Calculated properties

Calculations on Hf2Ni9Ge in R3m with DFT (r2SCAN) yield a calculated band gap E_g of 0.00 eV.
Calculations on K2ReCl2F4 in C2/m with DFT (r2SCAN) yield a density of 3.92 g/cm³, a decomposition energy ΔE_d (compound minus competing phases) of 27 meV per atom and a cohesive energy of the solid of 4.05 eV atom⁻¹.
With DFT (r2SCAN), we obtain for CsClO4 in P4/ncc a formation enthalpy of -0.73 eV atom⁻¹. In the lab, CsClO4 (Pnma) shows a formation enthalpy of -443.1 kJ/mol (298 K).
With DFT (r2SCAN), we obtain for In3C2F in I4/mmm a total magnetic moment per atom of 0.00 Bohr magnetons per atom.
With r2SCAN+DMFT at 600 K, paramagnetic, we obtain for RuOs₃O₈ in Immm (double counting: following, bands: r2scan, kelvin: 600) a calculated paramagnetic-phase band gap from dynamical mean-field theory of 0.0 eV, a m*/m_band (DMFT) of 1.04, a Sommerfeld parameter γ per f.u. in dynamical mean-field theory (DMFT) of 17.5 mJ/(mol K²), a maximum single-axis long-lived local moment of the paramagnetic phase from DMFT of 0.14 Bohr magnetons and a largest single-axis instantaneous local moment from dynamical mean-field theory of 1.28 Bohr magnetons.
With DFT (r2SCAN), we obtain for Sr₃BiN in P6₃/mmc a density of 5.58 g/cm³ and a decomposition energy ΔE_d (compound minus competing phases) of -168 meV per atom.
Calculations on Li₃FeN₂ in Ibam with DFT (LDA) yield a density of 3.47 g/cm³ and a decomposition energy ΔE_d (compound minus competing phases) of -25 meV per atom.
With DFT (r2SCAN), we obtain for Hf2Ag3B3 in Amm2 a density of 11.04 g/cm³, a decomposition energy ΔE_d (compound minus competing phases) of 19 meV per atom, a cohesive energy of the solid of 5.59 eV atom⁻¹ and a DOS at the Fermi level of 0.18 per eV per atom.
With hybrid DFT (HSE06), we obtain for Sr₂CdAs₂ in Cmc2₁ a calculated band gap E_g of 1.25 eV.
Calculations on rhombohedral perovskite LaAlO₃ with hybrid DFT (HSE06) yield a formation enthalpy of -3.44 eV atom⁻¹. In the lab, LaAlO3 (R-3c) shows a formation enthalpy of -1801.6 kJ/mol (perovskite, 298 K).
Calculations on the (1 0 0) surface of Tl₂Sb₂SeS₃ in P-1 with DFT (r2SCAN) yield an ionisation energy of 5.27 eV.
With DFT (r2SCAN), we obtain for CaCu₂ZnO₄ in P4₂/mmc a cell volume per atom of 10.9 A^3/atom.
With DFT (r2SCAN), we obtain for Ga₇B₃ in P2₁/m a density of 5.27 g/cm³, a decomposition energy ΔE_d (compound minus competing phases) of 80 meV per atom, a cohesive energy of the solid of 3.76 eV atom⁻¹ and a DOS at the Fermi level of 0.17 per eV per atom.
With r2SCAN+U+rVV10, we obtain for Tl₄BaCu₃O₆ in C2/m a cell volume per atom of 20.1 A^3/atom.
With DFT (r2SCAN), we obtain for the (0 1 1) surface of Ca(BrO₃)₂ in Fdd2 a surface energy γ of 0.34 J/m^2.
With r2SCAN+rVV10, we obtain for NiScSe in I4/mmm a total magnetic moment per atom of 0.00 Bohr magnetons per atom.
Calculations on GdIrO₃ in Imma with DFT (r2SCAN) (remark: the magnetic order is undecided) yield a largest atom-resolved magnetic moment of 6.83 Bohr magnetons, a saturation magnetization of 0.18 T, an absolute spin polarisation at the Fermi level of 94 % and an energy of the lowest non-ferromagnetic order relative to the ferromagnetic state of -9 meV per magnetic atom.
Calculations on the (01-12) surface of MgTcO₃ in R3c with DFT (r2SCAN) (remark: may be polar) yield a surface energy γ of 1.57 J/m^2.
With DFT (r2SCAN), we obtain for Al₂SiO₅ in Imm2 a bulk modulus K of 58 GPa. In the lab, Al2SiO5 (Pnma) shows a bulk modulus of 164 GPa (single crystal, single-crystal X-ray diffraction to 8.5 GPa).
Calculations on the (111) surface of Cu4TeSe5 in Pmmn with DFT (r2SCAN) yield an E_vac − E_F of 5.21 eV.
Calculations on Ag₂AlSn₃Ge₃ in P-3m1 with DFT (r2SCAN) yield a formation enthalpy of 0.04 eV atom⁻¹.
With r2SCAN+U, we obtain for Ni₂ZrO₄ in P4₁ a formation enthalpy of -2.19 eV atom⁻¹.
Calculations on MgVCrCuZnSn in C2/m with DFT (r2SCAN) yield a cell volume per atom of 16.1 A^3/atom.
Calculations on Be3Bi2P4 in P2 with r2SCAN+rVV10 yield a cell volume per atom of 20.4 A^3/atom.